r2SCAN predicts that V₂Cl₅F (No. 43) has a computed direct gap E_g^dir of 0.96 eV.
r2SCAN gives thallium tetrafluoroaluminate (No. 13) a V/N of 16 Å³ per atom. In the lab, TlAlF4 (P4/mmm) shows a volume of 14.36 Å³/atom (diffraction).
PBE gives Cs3TaS4 (Cmc21) a net magnetic moment μ of 0.0 μ_B/atom.
r2SCAN gives BaHgO2 (P-6m2) an E_f of -1.7 eV per atom.
r2SCAN gives ordered NaLiPS₃ (No. 12) a D_calc of 2.05 g/cm³, an E_hull (compound itself excluded from the hull) of 18 meV atom⁻¹ and a cohesive energy of the solid of 3.48 eV per atom.
r2SCAN+U predicts that Na₂CoTeO₆ (No. 146) has a D_calc of 4.63 g/cm³ and an E_hull (compound itself excluded from the hull) of 10 meV atom⁻¹.
PBE predicts that V₂Pt (No. 189) has a net magnetic moment μ of 0.0 μ_B/atom.
r2SCAN predicts that SrMnPdAs₂ (No. 123) has a maximum atomic magnetic moment μ_max of 3.94 Bohr magnetons, a μ_0M of 0.00 T, an abs((N_↑ − N_↓)/(N_↑ + N_↓)) at E_F of 0.0 % and an energy advantage of parallel spin alignment over the best alternative arrangement of -370 meV per magnetic atom.
r2SCAN+rVV10 gives NaAu2AsP2 (C2/c) a net magnetic moment μ of 0.0 μ_B/atom.
r2SCAN+U gives MnReF₆ (No. 148) a V/N of 14 Å³ per atom.
HSE06 predicts that SnBr3 (R-3) has a computed VBM–CBM gap of 1.8 eV.
r2SCAN gives thallium indium disulfide (No. 15) a first-step O₂ uptake by mass of 5.6 %.
HSEsol gives chalcopyrite CuBS₂ a computed VBM–CBM gap of 2.6 eV. As measured, it has a band gap of 3.61 eV (powder, UV-Vis diffuse reflectance).
r2SCAN gives RbFeO(SO₄) (No. 4) a net magnetic moment μ of 0.0 μ_B/atom.
r2SCAN+rVV10 predicts that Ag₃ScCl₆ (No. 148) has a net magnetic moment μ of 0.0 μ_B/atom.
r2SCAN predicts that YMnCu (No. 74) has a D_calc of 6.24 g/cm³, a cohesive energy of the solid of 3.87 eV per atom and a DOS at E_F of 0.617 per eV per atom.
r2SCAN gives LiAlSiO4 (I-4) an E_f of -3.0 eV per atom. As measured, LiAlSiO4 (phase not stated) has a formation enthalpy of -3.1451 eV/atom (298 K).
r2SCAN predicts that MoTc₂Ga₂Ge₄ (No. 139) (no spin) has a D_calc of 9.13 g/cm³, a cohesive energy of the solid of 4.57 eV per atom and a DOS at E_F of 0.061 per eV per atom.
PBE predicts that WBeB (No. 194) has a shear elastic modulus of 214.6 GPa and an elastic modulus of 511 GPa.
r2SCAN+U predicts that K₂MnV₂O₇ (No. 12) has a D_calc of 3.05 g/cm³.
r2SCAN gives La₄Mn₂Fe₂O₁₁ (No. 1) a net magnetic moment μ of 0.0 μ_B/atom.
r2SCAN+U predicts that FeSn₂F₆ (No. 1) (remark: the magnetic order is undecided) has a maximum atomic magnetic moment μ_max of 3.46 Bohr magnetons, a μ_0M of 0.00 T and an energy advantage of parallel spin alignment over the best alternative arrangement of 0.0 meV per magnetic atom.
HSE06 gives cobalt(III) fluoride (No. 72) an E_f of -2.2 eV per atom. Experiment gives CoF3 (R-3c) a formation enthalpy of -185 kcal/mol (298 K).
PBE gives TbOsSi₂ (No. 63) (no spin) a V/N of 18 Å³ per atom.